compound; symmetry; method; remark; result; experiment
Ca₂PtO₄; Pbam; PBE; -; volume per atom 13 Å^3/atom; -
BaMn₂Si₂; I4/mmm; r2SCAN+rVV10; -; volume per atom 20 Å^3/atom; -
FeScF₆; R-3; HSE06; -; theoretical energy band gap 5.6 eV; -
Cs2Na2Al3Cl13; P1; r2SCAN+rVV10; -; "D_calc 2.52 g/cm^3; cohesion energy 3.66 eV atom⁻¹"; -
Ruddlesden-Popper SrLa2Al2O7; I4/mmm; r2SCANh; -; net spin moment 0.0 Bohr magnetons per atom; -
RbEu(CO₃)₂; R-3; r2SCAN; -; theoretical minimum direct band gap 0.39 eV; -
Li3CuH5; P4/mbm; r2SCAN; -; net spin moment 0.0 Bohr magnetons per atom; -
CuPdO2; Pmna; r2SCAN; -; "D_calc 7.25 g/cm^3; cohesion energy 4.13 eV atom⁻¹"; -
orthorhombic K₂Mn₂(SO₄)₃; -; r2SCAN+U; -; incompressibility 46 GPa; -
K₂HgSnTe₄; I-42m; r2SCAN+rVV10; -; volume per atom 34 Å^3/atom; -
Li4IrN2; Immm; r2SCAN; -; "shear modulus of elasticity 32 GPa; Young's modulus (Y) 79 GPa"; -
Ni₂PtAl₃; P4/mmm; r2SCAN; -; formation energy from the elements -0.8 eV atom⁻¹; -
Mg₃CuAu₂In₃; P-62m; r2SCAN; -; incompressibility 78 GPa; -
tetragonal CsPb2Br5; I4/mcm; PBE; -; volume per atom 37 Å^3/atom; -
Li₅CoO₄; C2; r2SCAN; -; theoretical energy band gap 0.8 eV; -
La₃FeO₅; Pm; r2SCAN+U; -; "D_calc 5.79 g/cm^3; decomposition energy (negative if stable) 123 meV/atom"; -
GdReB₂; Pnma; r2SCAN; -; "largest local moment 6.98 μB; volume magnetization μ0M 1.59 T; magnitude of the spin polarisation of the Fermi-level density of states 26 %; min(E_non-FM) − EFM 8 meV per magnetic atom"; -
Ba2PbTiO6; P4/mmm; HSE06; -; theoretical energy band gap 1.1 eV; -
SrBeSi₂N₄; P-62c; r2SCAN; -; volume per atom 12 Å^3/atom; -
Ni₂CdIn; Fm-3m; r2SCAN; -; volume per atom 15 Å^3/atom; -
Cr₃Rh₃SiP₂; P-62m; PBE; -; net spin moment 0.0 Bohr magnetons per atom; -
Mn₃Rh; Cmcm; r2SCAN; -; "largest local moment 3.78 μB; volume magnetization μ0M 0.88 T; magnitude of the spin polarisation of the Fermi-level density of states 7 %; min(E_non-FM) − EFM -242 meV per magnetic atom"; Mn3Rh (Pm-3m): ordered moment = 3.6 μB (for Mn, 77 K, neutron powder diffraction)
FeAl2CrO6; R3; r2SCAN+U; -; "shear modulus of elasticity 129.3 GPa; Young's modulus (Y) 328 GPa"; -
Rb₂MgVF₆; Fm-3m; r2SCAN+U; the magnetic order is undecided; net spin moment 0.3 Bohr magnetons per atom; -